Calculated properties

BiSbTe₃ [R3m], 2D form, 2 ML by r2SCAN+D4 (remark: doubtful) → ionization potential 4.94 eV
Ni (nickel), (111) thin film, ~10 Å thick, outermost Ni replaced by Au by DFT (PBE) (remark: doubtful) → distance from a replaced site to the nearest atom of the rest of the film 2.907 Å
bcc chromium (111), film thickness 8.9 Å by WC → work function 4.22 eV [expt.: Cr (Im-3m): work function = 4.6 eV (average value)]
ordered Cd₀.₅Zn₀.₅S (101̄0) [P6₃mc], film thickness 6.9 Å by PET-OMat-S (machine-learned potential) → surface energy 0.38 J/m²
Nb₂CN [R3̄m], neutral N vacancy, supercell of 28 atoms by DFT-LDA → mean outward shift of the defect site's first shell of neighbours 0.031 Å, largest shift of a host atom 0.067 Å
YNbO4 [P2/c] by revPBE → calculated band gap 3.44 eV [expt.: YNbO4 (monoclinic fergusonite, C2/c): band gap = 4.55 eV (powder, UV-vis diffuse reflectance)]
LiSiTaO5 [C2/c] by SevenNet-l3i5 (machine-learned potential) → volume 12.4 Å³ per atom [expt.: LiSiTaO5 (P21/c): volume = 11.91 Å³/atom (diffraction)]
brucite-type CdH₂O₂ by rev-vdW-DF2 → volume 10.0 Å³ per atom [expt.: CdH2O2 (Cm): volume = 9.85 Å³/atom (diffraction)]